{"formula": "ZnPbF6", "sg": "R-3", "case": "Ga substituting for Zn, 1 in 4", "xc": "hybrid DFT (HSE06)", "theoretical widest band gap in the vicinity of the Fermi level [eV]": 3.249, "theoretical highest occupied to lowest unoccupied eigenvalue gap [eV]": 0.000}
{"formula": "ZnBeMgTe₃", "sg": "P3m1, No. 156", "case": "Be_Zn×, 24-atom cell", "xc": "hybrid DFT (HSE06)", "theoretical widest band gap in the vicinity of the Fermi level [eV]": 2.789, "theoretical highest occupied to lowest unoccupied eigenvalue gap [eV]": 2.789}
{"formula": "CsRbLi2Se2", "sg": "P4mm", "case": "neutral Se vacancy (site 2 of 2), 48-atom cell", "xc": "hybrid DFT (HSE06)", "theoretical widest band gap in the vicinity of the Fermi level [eV]": 2.156, "theoretical highest occupied to lowest unoccupied eigenvalue gap [eV]": 1.172}
{"formula": "KCeSiS4", "sg": "P21/m", "experiment": "optical gap = 2.68 eV (powder, diffuse reflectance)", "xc": "HISS", "remark": "doubtful", "theoretical widest band gap in the vicinity of the Fermi level [eV]": 3.930}
{"formula": "double perovskite YSr₂SbO₆", "case": "S_O (site 3 of 3), 1 in 24", "xc": "hybrid DFT (HSE06)", "theoretical widest band gap in the vicinity of the Fermi level [eV]": 5.121, "theoretical highest occupied to lowest unoccupied eigenvalue gap [eV]": 5.121}
{"formula": "MnPt3O8", "case": "sheet", "xc": "hybrid DFT (HSE06)", "theoretical widest band gap in the vicinity of the Fermi level [eV]": 2.862, "theoretical highest occupied to lowest unoccupied eigenvalue gap [eV]": 2.862, "largest atomic spin magnetic moment [μ_B]": 3.123}
{"formula": "2H delafossite AlAgO₂", "case": "Ga_Ag, 1 in 8", "experiment": "AlAgO2 (Pna21): optical gap = 2.95 eV (at an unstated temperature, on a powder)", "xc": "BLYP", "theoretical widest band gap in the vicinity of the Fermi level [eV]": 0.394, "theoretical highest occupied to lowest unoccupied eigenvalue gap [eV]": 0.394}
{"formula": "Mg₂Si₂P₃As", "sg": "C2, No. 5", "case": "Sb_As, 1 in 8", "xc": "DFT (LDA)", "theoretical widest band gap in the vicinity of the Fermi level [eV]": 1.259, "theoretical highest occupied to lowest unoccupied eigenvalue gap [eV]": 1.259}
{"formula": "2H-NiBaO₃", "sg": "P6₃/mmc, No. 194", "case": "W_Ni, 1 in 6", "xc": "mTASK", "theoretical widest band gap in the vicinity of the Fermi level [eV]": 1.054, "theoretical highest occupied to lowest unoccupied eigenvalue gap [eV]": 1.054}
{"formula": "BaLa2Te4", "sg": "Cmcm", "xc": "hybrid DFT (HSE06)", "theoretical widest band gap in the vicinity of the Fermi level [eV]": 1.357, "theoretical highest occupied to lowest unoccupied eigenvalue gap [eV]": 1.357}
{"formula": "TaLaN₂O", "sg": "Pmc2₁, No. 26", "case": "Si_N (6-fold site), 1 in 16", "experiment": "undoped TaLaN2O (perovskite): optical gap = 2.0 eV (powder, 298 K, diffuse reflectance onset)", "xc": "r2SCAN+D3(BJ)", "theoretical widest band gap in the vicinity of the Fermi level [eV]": 0.706, "theoretical highest occupied to lowest unoccupied eigenvalue gap [eV]": 0.706}
{"formula": "Zn₃Cd₂MgS₆", "sg": "Cm, No. 8", "case": "Fᵢ×, 36-atom cell", "xc": "hybrid DFT (HSE06)", "theoretical widest band gap in the vicinity of the Fermi level [eV]": 2.913, "theoretical highest occupied to lowest unoccupied eigenvalue gap [eV]": 0.000}